Calculated properties

Within DFT (PBEsol), Mg2Sn2Se3Te3 (Cm, monoclinic) is found to have a theoretical density of 5.609 g/cm3, a mean nearest-neighbour (NN) spacing of 2.718 Å, a length of lattice vector a of 20.67 Å, a length of lattice vector b of 3.878 Å, a lattice constant c of 7.109 Å and an angle between the a and c axes of the conventional cell of 109.8 °. MoRu2IrO8 (Cmm2) was studied in DFT (LDA), where its theoretical density equals 8.224 g/cm3, its mean nearest-neighbour (NN) spacing equals 1.932 Å, its length of lattice vector a equals 6.398 Å, its length of lattice vector b equals 6.524 Å, its lattice constant c equals 5.982 Å and its ⟨d⟩ from the Mo site to its 6 NNs equals 1.948 Å. Mg3SeTe2 (Imm2) was studied in DFT (PBEsol), where its theoretical density equals 3.659 g/cm3, its mean nearest-neighbour (NN) spacing equals 2.648 Å, its length of lattice vector a equals 4.435 Å, its length of lattice vector b equals 13.32 Å, its lattice constant c equals 6.253 Å and its ⟨d⟩ from the Mg site to its 4 NNs equals 2.718 Å. KBe2BO3F2 (R32, rhombohedral) (starting from the C2 structure) was studied in DFT (PBEsol), where its theoretical density equals 2.397 g/cm3, its mean nearest-neighbour (NN) spacing equals 1.598 Å, its length of lattice vector a equals 4.432 Å, its lattice constant c equals 18.80 Å and its shortest distance between beryllium and a neighbouring atom equals 1.531 Å. As measured, KBe2BO3F2 (R32) has a density of 2.4 g/cm³ (single crystal) and a = 4.429 Å (R32 layered structure, 300 K, synchrotron powder XRD). Within DFT (r2SCAN), LiBe2Ge2 (P4/nmm, tetragonal) is found to have a theoretical density of 3.937 g/cm3, a mean nearest-neighbour (NN) spacing of 2.385 Å, a length of lattice vector a of 3.750 Å, a lattice constant c of 10.21 Å and a ⟨d⟩ from the Li site to its 16 NNs of 3.031 Å. Within DFT (PBE), wurtzite magnesia (P63mc, hexagonal) is found to have a theoretical density of 2.744 g/cm3, a mean nearest-neighbour (NN) spacing of 1.993 Å, a length of lattice vector a of 3.317 Å, a lattice constant c of 5.120 Å and a shortest distance between magnesium and a neighbouring atom of 1.993 Å. Experiment gives MgO (magnesia, Fm-3m) a density of 3.58 g/cm³. ScGe2TaO6 (Pmm2, orthorhombic) was studied in DFT (PBEsol), where its theoretical density equals 5.857 g/cm3, its mean nearest-neighbour (NN) spacing equals 1.931 Å, its length of lattice vector a equals 3.925 Å, its length of lattice vector b equals 5.699 Å, its lattice constant c equals 5.920 Å and its average first-shell bond length around the Ge site equals 2.251 Å. Ag2GaAlO4 (P-3m1, trigonal) was studied in DFT (PBE), where its theoretical density equals 6.548 g/cm3, its mean nearest-neighbour (NN) spacing equals 2.017 Å, its length of lattice vector a equals 2.976 Å, its lattice constant c equals 12.45 Å and its ⟨d⟩ from the Ag site to its 2 NNs equals 2.121 Å. Within DFT (r2SCAN), BaCaHf2O6 (P4/mmm, tetragonal) is found to have a theoretical density of 7.510 g/cm3, a mean nearest-neighbour (NN) spacing of 2.213 Å, a length of lattice vector a of 4.116 Å, a lattice constant c of 8.228 Å and a ⟨d⟩ from the Hf site to its 6 NNs of 2.058 Å. hcp Cd (P63/mmc) was studied in DFT (PBEsol), where its theoretical density equals 8.811 g/cm3, its mean nearest-neighbour (NN) spacing equals 2.935 Å, its length of lattice vector a equals 2.935 Å, its lattice constant c equals 5.678 Å and its ⟨d⟩ from the Cd site to its 12 NNs equals 3.121 Å. Experimentally, it has a density of 8650 kg/m³ (hcp, 293 K) and a = 3, c = 5.6 Å (hcp, 298 K). ZrMo2ReS8 (P3m1, trigonal) was studied in PBE+D3(BJ), where its theoretical density equals 5.514 g/cm3, its mean nearest-neighbour (NN) spacing equals 2.436 Å, its length of lattice vector a equals 3.259 Å, its lattice constant c equals 23.76 Å and its ⟨d⟩ from the Zr site to its 6 NNs equals 2.506 Å. Within DFT (PBEsol), MnNiTi2O6 (R3, rhombohedral) is found to have a theoretical density of 5.032 g/cm3, a mean nearest-neighbour (NN) spacing of 1.906 Å, a length of lattice vector a of 5.019 Å, a lattice constant c of 13.86 Å and a ⟨d⟩ from the Ni site to its 6 NNs of 2.051 Å. GdAuSn (F-43m, cubic) was studied in DFT (PBEsol), where its theoretical density equals 10.52 g/cm3, its mean nearest-neighbour (NN) spacing equals 2.894 Å, its length of lattice vector a equals 6.684 Å and its ⟨d⟩ from the Gd site to its 4 NNs equals 2.894 Å. Within DFT (PBEsol), Tl2InI3 (Cmmm, orthorhombic) is found to have a theoretical density of 7.163 g/cm3, a mean nearest-neighbour (NN) spacing of 3.562 Å, a length of lattice vector a of 5.824 Å, a length of lattice vector b of 17.48 Å, a lattice constant c of 4.118 Å and a ⟨d⟩ from the I site to its 8 NNs of 3.567 Å. TaMoS3Se (P3m1, trigonal) was studied in PBE+D3(BJ), where its theoretical density equals 6.703 g/cm3, its mean nearest-neighbour (NN) spacing equals 2.456 Å, its length of lattice vector a equals 3.257 Å, its lattice constant c equals 12.19 Å and its ⟨d⟩ from the Ta site to its 6 NNs equals 2.510 Å. Li4In2PbSn (R-3m) was studied in DFT (PBE), where its theoretical density equals 5.903 g/cm3, its mean nearest-neighbour (NN) spacing equals 2.956 Å, its length of lattice vector a equals 4.877 Å, its lattice constant c equals 23.90 Å and its ⟨d⟩ from the In site to its 14 NNs equals 3.185 Å.